Computed values

FeGaMn3Pt5 [P4/nmm] by DFT-r2SCAN → average volume per atom 14.5 Å3/atom
ZrSi2-type titanium digermanide by DFT-PBE → average volume per atom 16.4 Å3/atom; vs expt.: TiGe2 (Fddd): volume = 15.97 Å³/atom (diffraction)
Np2IrGa8 [P4/mmm] by DFT-r2SCAN → average volume per atom 18.6 Å3/atom
BiCs2F6Rb [Fm-3m] by DFT-PBE → average volume per atom 24.9 Å3/atom; vs expt.: volume = 22.96 Å³/atom (diffraction)
Hg3TeCl4 [R3] by DFT-PBE → average volume per atom 36.0 Å3/atom
Mn2Pt5Zn [P4/mmm] by DFT-r2SCAN → average volume per atom 14.7 Å3/atom
3R-MoTe2 [R3m] by r2SCAN+D4 → average volume per atom 26.0 Å3/atom; vs expt.: MoTe2 (P63/mmc): volume = 24.96 Å³/atom (diffraction)
Cl3CrRb [Pm-3m] by r2SCAN+U+rVV10 → average volume per atom 24.3 Å3/atom
Pr2Al5Si [Amm2] by DFT-r2SCAN → average volume per atom 20.9 Å3/atom
magnesium metaborate (MgB2O4) [P21/c] by PBE0 → average volume per atom 9.1 Å3/atom
CsF6MoPd [Imma] by DFT-r2SCAN → average volume per atom 17.9 Å3/atom
α-CsCrI3 [P63/mmc] by DFT-r2SCAN → average volume per atom 39.9 Å3/atom
CsPb4Pd3Tl [Pmmm] by DFT-r2SCAN → average volume per atom 31.4 Å3/atom
CsInBr3 [Fm-3m] by r2SCAN+rVV10 → average volume per atom 37.0 Å3/atom
γ-indium(II) selenide by r2SCAN+rVV10 → average volume per atom 29.4 Å3/atom
Cu4MnTe4 [I-42m] by DFT-r2SCAN → average volume per atom 23.4 Å3/atom
In2S6Zn3 [P3m1] by r2SCAN+rVV10 → average volume per atom 21.1 Å3/atom; vs expt.: volume = 22.29 Å³/atom (diffraction)
B-divanadium pentoxide by DFT-r2SCAN → average volume per atom 10.9 Å3/atom; vs expt.: V2O5 (Pmmn): volume = 12.91 Å³/atom (diffraction)
MgCrO4 [I-4] by r2SCAN+U → average volume per atom 22.9 Å3/atom; vs expt.: MgCrO4 (Cmcm): volume = 11.78 Å³/atom (diffraction)
B5GdO9 [P1] by DFT-r2SCAN → average volume per atom 8.2 Å3/atom
rock salt neptunium(II) oxide by DFT-r2SCAN → average volume per atom 14.7 Å3/atom
BaBr3Li [Pnma] by HSEsol → average volume per atom 28.2 Å3/atom
Cr2FeKO8 [C2/m] by r2SCAN+U → average volume per atom 15.1 Å3/atom
silver orthothioantimonite (Ag3SbS3) [R3] by DFT-r2SCAN → average volume per atom 27.7 Å3/atom; vs expt.: Ag3SbS3 (R3c): volume = 21.91 Å³/atom (diffraction)
CaHf2O6Sr [R3] by DFT-r2SCAN → average volume per atom 14.1 Å3/atom
Cs2NaBi3 [P63/mmc] by DFT-PBE → average volume per atom 41.9 Å3/atom
Be2IrRh [Fm-3m] by DFT-r2SCAN → average volume per atom 10.7 Å3/atom
CoF6LiRb2 [R-3m] by r2SCAN+U → average volume per atom 14.1 Å3/atom
chalcopyrite BCuS2 by DFT-PBE → average volume per atom 14.3 Å3/atom
U5N4S [R-3m] by DFT-r2SCAN → average volume per atom 15.9 Å3/atom
FeTa2 [I4/mcm] by DFT-r2SCAN → average volume per atom 15.7 Å3/atom
C4ThU [P4/mmm] by DFT-r2SCAN → average volume per atom 14.5 Å3/atom